Simulation summary

r²SCAN+rVV10 predicts that monoclinic Ti4S2Te3Se3 (Pm, no. 6) has a calculated minimum direct band gap of 0.192 eV. GW (G₀W₀@r²SCAN) gives orthorhombic Sc2O3 (scandium(III) oxide) (Pbca, no. 61) (+3.6% biaxial strain in the (100) plane, other dimensions held) a calculated minimum direct band gap of 6.255 eV. In experiments on unstrained Sc2O3 (Ia-3), the band gap is 6.0 eV (approximate). WC gives rock-salt sodium hydride a calculated minimum direct band gap of 4.568 eV. r²SCAN+D3(BJ) gives monoclinic Nb2Re2S7Te (Pm, no. 6) (+1.5% uniaxial strain along [010], other dimensions held) a calculated minimum direct band gap of 1.085 eV. PBE0-1/3 predicts that orthorhombic Bi2GeO5 (Cmc2_1, no. 36) has a calculated minimum direct band gap of 5.196 eV. Experimentally, Bi2GeO5 (orthorhombic, Cmc21) has an optical gap of 3.35 eV (powder, nanostructure, from absorption edge near 370 nm, nanosheet microflowers, UV-vis diffuse reflectance). HSE06 predicts that PdGeS2Te (C2/m) has a calculated minimum direct band gap of 1.700 eV. MN15 gives Kr (Im-3m) a calculated minimum direct band gap of 9.468 eV. As measured, Kr (Fm-3m) has a band gap of 11.6 eV (exciton series limit in absorption and reflection). r²SCANh gives cubic Cs2LiNF6 (Fm-3m, no. 225) (at 6 GPa) a calculated minimum direct band gap of 4.192 eV. LDA predicts that orthorhombic silicon(IV) selenide (+1.5% biaxial strain in the (001) plane) (remark: doubtful: it relaxed to a cell whose proportions differ from the given one's by over 8%) has a calculated minimum direct band gap of 1.469 eV. r²SCAN+D3(BJ) gives hexagonal close-packed argon (at 2 GPa) a calculated minimum direct band gap of 9.932 eV. When Ar (Fm-3m) at ambient pressure is measured, the band gap is 14.2 eV (exciton series limit in absorption and reflection). M06-HF gives monoclinic Sc4Te3S4 (C2/m, no. 12) (on the lattice of Y4Te3S4) (remark: doubtful: a control may not isolate what it is meant to, or may not be quite as described) a calculated minimum direct band gap of 6.233 eV. PBEsol gives monoclinic RbLiAg2Se2 (C2/m, no. 12) a calculated minimum direct band gap of 2.202 eV. TPSSh gives cubic perovskite lanthanum gallium oxide a calculated minimum direct band gap of 4.475 eV and a median optical transition energy of 8.921 eV. When LaGaO3 (orthorhombic perovskite, Pnma) is measured, the band gap is 4.4 eV. MS1 predicts that monoclinic SrPb5Te6 (C2/m, no. 12) (-1.5% biaxial strain in the (001) plane) has a calculated minimum direct band gap of 1.062 eV. RS-DDH gives rhombohedral Cs2Rb2HgSb2 (R-3m, no. 166) (+2% biaxial strain in the (0001) plane) a calculated minimum direct band gap of 1.707 eV. LDA gives monoclinic C8H4N2S2 (P2_1/c, no. 14) (at 6 GPa) a calculated minimum direct band gap of 2.541 eV.